Cu3S2Sc3Se4 (Cm, no. 8) | vdW-DF2 | cell volume per atom: 22.1 Å³/atom
CuInO3 (R3m, no. 160) | r2SCAN | cell volume per atom: 11.3 Å³/atom
As2PY3 (C2/m, no. 12) | r2SCAN | cell volume per atom: 24.1 Å³/atom
CuLa2Mg4Pt (Amm2, no. 38) | LDA | cell volume per atom: 21.9 Å³/atom
MoSi6TaW (I4mm, no. 107) | r2SCAN | cell volume per atom: 13.7 Å³/atom
Sb3ScTeY3 (Amm2, no. 38) | PET-OMat-S (machine-learned potential) | cell volume per atom: 28.8 Å³/atom
ZrS2 (R-3m) | LDA | cell volume per atom: 21.7 Å³/atom
Ag3AuBi4Sr4 (P-43m, no. 215) | BLYP | cell volume per atom: 33.5 Å³/atom
Hf3S4Se4Ti (Pm, no. 6) | rVV10 | cell volume per atom: 23.6 Å³/atom
Ge4SSe2SnTe2 (Pm, no. 6) | PET-OMat-S (machine-learned potential) | cell volume per atom: 26.8 Å³/atom
Fe2TaTi5 (P-4m2, no. 115) | r²SCAN+rVV10 | cell volume per atom: 14.8 Å³/atom
HfO6Sr2Zr (I4/m, no. 87) | r2SCAN | cell volume per atom: 13.8 Å³/atom
Co2Ni4Pt (Imm2, no. 44) | MACE-MPA-0 (machine-learned potential) | cell volume per atom: 11.8 Å³/atom
germanium dioxide (Ibam, no. 72) | rigid-ion Morse (force field) | cell volume per atom: 14.9 Å³/atom [lab value: GeO2 (P42/mnm): volume = 9.23 Å³/atom (diffraction)]
K5LiSb2 (R-3m, no. 166) | WC | cell volume per atom: 37.3 Å³/atom
AgBPt2 (R3m, no. 160) | r2SCAN | cell volume per atom: 14.4 Å³/atom
BNb2Ru6 (Fm-3m, no. 225) | PBEsol | cell volume per atom: 13.5 Å³/atom
indium arsenide (P4_2/mnm, no. 136) | r2SCAN | cell volume per atom: 30.0 Å³/atom [lab value: InAs (F-43m): volume = 27.79 Å³/atom (diffraction)]
Mo2Pt2Ru2TaW (Cmmm, no. 65) | SevenNet-0 (machine-learned potential) | cell volume per atom: 15.6 Å³/atom
CuGa2Ni3Zr2 (P3m1, no. 156) | r2SCAN | cell volume per atom: 14.6 Å³/atom
Mn2Co2SiGe (Pmn21) | PET-OMat-S (machine-learned potential) | cell volume per atom: 12.5 Å³/atom
MgZnO2 (P-4m2) | HSE06 | cell volume per atom: 11.9 Å³/atom
In2Pd3Zn (P4/mmm, no. 123) | PBEsol | cell volume per atom: 16.0 Å³/atom
AlGa2Li3S6 (Cm, no. 8) | HSE06 | cell volume per atom: 17.6 Å³/atom